Calculated properties

ordered Sn0.5Si4.5C (P3) / DFT-PBE / volume 17.5 Å³/atom
PtTaS4 (P2/m) / rev-vdW-DF2 / volume 19.9 Å³/atom
MnCdSe2 (I-42d) / SevenNet-0 (machine-learned potential) / lowest optical phonon at the zone centre (negative if imaginary) 49.74 cm⁻¹
trigonal Te (P3221), uniaxial strain ∥ [0001]: +3.6%, transverse dimensions constant / rev-vdW-DF2 (remark: without LO-TO splitting) / highest zone-center phonon frequency 116 cm-1; vs observed: unstrained Te (P3121): highest zone-centre phonon = 141.2 cm⁻¹ (powder, Raman)
Ge2SnTiO6 (R3m) / MACE-MPA-0 (machine-learned potential) / lowest optical phonon at the zone centre (negative if imaginary) -25.51 cm⁻¹
Nb2Hf3Ti2C7 (Imm2), ε_biax = +1.5% in the (001) plane / DFT-PBEsol / lattice constant a 3.214 Å / lattice constant b 4.549 Å / lattice constant c 21.95 Å / density 9.325 g/cm³ / mean distance to the nearest neighbour 2.230 Å / shortest distance from C to its first shell of neighbours 2.176 Å
Ag2FCl (P4/mmm) / PBE+D3(BJ) (remark: doubtful: the gap is so narrow that the bands may be inverted) / mean electron effective mass 0.33 m_e
tetragonal TiBaO3 (P4mm), ε_biax = +0.8% in the (100) plane / DFT-PBE (remark: doubtful: it includes the strain energy of another functional's geometry) / energy relative to the unstrained cell -3.704 meV/atom